Formula  Symmetry  Case  measured  Functional  Result
Be₃MgS₂Se₂  R3m, rhombohedral  -  -  PBEsol  ΘD (elastic) 411.2 K
HfNb₃CN₃  Pm-3m, cubic  -  -  BEEF-vdW  DOS within ~0.2 eV of EF 0.491 states/eV per atom
YGa₂Si₂  P-3m1, trigonal  -  -  PET-OMat-S (machine-learned potential)  single-crystal elastic constant C44 55.35 GPa; polycrystalline Poisson's ratio ν (Hill average) 0.233; longitudinal sound velocity vl (polycrystalline) 4.985 km/s; isotropic aggregate VS 2.939 km/s; ΘD (elastic) 354.4 K
zircon-type hafnium(IV) silicate  -  -1% biaxial strain in the (100) plane  unstrained HfSiO4 (I41/amd): thermal conductivity = 13.3 W/(m K) (polycrystal, 97.6% dense, 303 K, laser flash and hot disk), thermal conductivity = 11 W/(m K) (polycrystal, 295 K)  r2SCAN  lowest ω_opt(Γ) (< 0 if imaginary) 131.7 cm-1; lattice thermal conductivity at room temperature, averaged over x, y and z 22.03 W/m-K; lattice thermal conductivity κ⊥ (normal to c) at room temperature 21.66 W/m-K; κL along the c axis at room temperature 22.78 W/m-K; direction-averaged lattice contribution to the thermal conductivity at room temperature with every element isotopically pure 22.18 W/m-K